DFT results

InFeF$_3$ [Pm$\bar{3}$m] | DFT-LDA | density of states within about 0.4 eV of the Fermi level 0.682 states/eV per atom | spin polarisation near the Fermi level -99.93 % | largest spin moment on one atom 3.635 μB
Al7P3As4 [Cm] | GGA-PBEsol | formation energy -0.49 eV per atom
Nb$_3$Se$_2$ [I4/mmm], 2D sheet, layer count 1 | DFT-LDA | cleavage energy 0.23 J/m²
CaPd$_2$Au$_4$ [I4/mmm] | r2SCAN-L | density of states within about 0.2 eV of the Fermi level 0.338 states/eV per atom
La$_2$Ni$_4$P$_3$ [I$\bar{4}$m2], (100) slab, 5.9 Å thin film | r2SCAN+rVV10 | surface energy 1.74 J/m²
Sr$_2$AgGeSi$_2$ [Fmmm], C substitutional on Si (CSi), 1/8 substitution | r²SCAN | substitution energy 2.49 eV
Cs₂InBiI₆ [R3̄], (101̄0) surface, 7.7 Å thick | HSE | ionization energy 5.89 eV
Hf$_2$Cr$_3$Al [R$\bar{3}$m] | AM05 | density of states within about 0.4 eV of the Fermi level 1.127 states/eV per atom
ScAgZn$_4$ [P6$_3$mc] | r2SCAN-L | density of states within about 0.4 eV of the Fermi level 0.509 states/eV per atom
Y$_3$RhPd$_2$Ga$_3$ [P$\bar{6}$2m] | HSE | volume 19.5 Å³ per atom
In$_4$N$_2$PAs [P3m1], neutral In monovacancy (VIn) (next to 3 N), relative to the pure elements, supercell of 32 atoms | GGA-PBEsol | formation energy 3.92 eV
Ba$_2$MgH$_6$ [Fm$\bar{3}$m], Sb substitutional on Mg (SbMg), 1/8 substitution | WC | net spin moment of the cell 0.927 μB | largest spin moment on one atom 0.206 μB
InPd$_4$Sb$_3$ [Imm2] | vdW-DF-cx | density of states within about 0.4 eV of the Fermi level 0.450 states/eV per atom
HgInCl [I4/mmm] | HSE (remark: doubtful: it includes the strain energy of another functional's geometry) | formation energy -0.55 eV per atom
Hf$_3$ZrO [Pm$\bar{3}$m], N substitutional on O (NO), 1/8 substitution | r2SCAN+D3(BJ)-ATM | substitution energy 1.52 eV
Co4Pd [P-3m1] | DFT-LDA | density of states within about 0.2 eV of the Fermi level 0.888 states/eV per atom | spin polarisation near the Fermi level -58.30 % | largest spin moment on one atom 1.694 μB
Zn$_3$S$_2$Se [P3m1], (11$\bar{2}$0) slab, 7.7 Å thin film | GGA-PBEsol | surface energy 0.45 J/m²
PbC$_2$N$_2$S$_2$ [C2/c] | HSE | lattice constant a 9.938 Å | lattice constant b 6.562 Å | lattice constant c 8.348 Å; vs observed: a = 9.661, b = 6.544, c = 8.253 Å (X-ray diffraction, on the paper's own axes)
Cd6S2Se3Te [P31m], (10-10) surface, 19.3 Å film | DFT-LDA | ionization energy 5.90 eV
Sc$_2$PbZrO$_6$ [Pmn2$_1$], neutral Zr monovacancy (VZr), 40-atom supercell | r2SCAN+SOC | calculated gap between filled and empty levels 1.242 eV
MgLaCu$_2$Al [I$\bar{4}$m2] | GGA-PBEsol | lowest optical phonon at the zone centre (negative if imaginary) 104.7 cm⁻¹
Pb4S3Se [P21/m], (010) surface, 8.4 Å film | r²SCAN | calculated smallest direct gap 1.679 eV
Sn$_2$Ge$_3$Si$_7$ [Pm], Ga substitutional on Ge (GaGe) (site 2 of 3), 1/6 substitution | HSE | calculated widest gap near the Fermi level 0.604 eV | calculated gap between filled and empty levels 0.000 eV
HfGeN$_2$O [Cm], S substitutional on N (SN) (next to 2 Ge and 1 Hf), 1/14 substitution | HSE | substitution energy 0.94 eV
Pb$_5$SnTe$_6$ [P$\bar{3}$m1] | GGA-PBEsol | calculated widest gap near the Fermi level 0.449 eV | calculated gap between filled and empty levels 0.449 eV
Ta$_5$W$_3$ [P4/mmm], (110) slab, 4.6 Å thin film | r²SCAN | surface energy 2.91 J/m²
Ni2PtF8 [C2/m], (110) surface, 10.8 Å film | HSE (remark: not the ground state) | magnetic moment 0.36 μB per atom
Sc$_8$GaB$_{18}$ [C2/m], pair in the close arrangement | HSE (remark: doubtful: it includes the strain energy of another functional's geometry) | interaction energy of the pair (negative for attraction) 0.060 eV
Hf$_2$O, (001)-oriented film, approximately 8 Å thick, with Zr on the outermost Hf sites | GGA-PBEsol | mean distance to the nearest neighbour 2.171 Å | height between the outermost atoms 6.059 Å | distance from a replaced site to the nearest atom of the rest of the film 2.121 Å
Mn$_2$CoZn [P4mm] | r²SCAN | magnetic moment 1.62 μB per atom
YPd$_5$Ga [P4/mmm] | optB88-vdW | density of states within about 0.4 eV of the Fermi level 0.438 states/eV per atom
Cd$_3$SnS$_4$ [P4/mmm], neutral S monovacancy (VS) (next to 5 Cd and 1 Sn), 32-atom supercell | HSE | density of states within about 0.4 eV of the Fermi level 0.099 states/eV per atom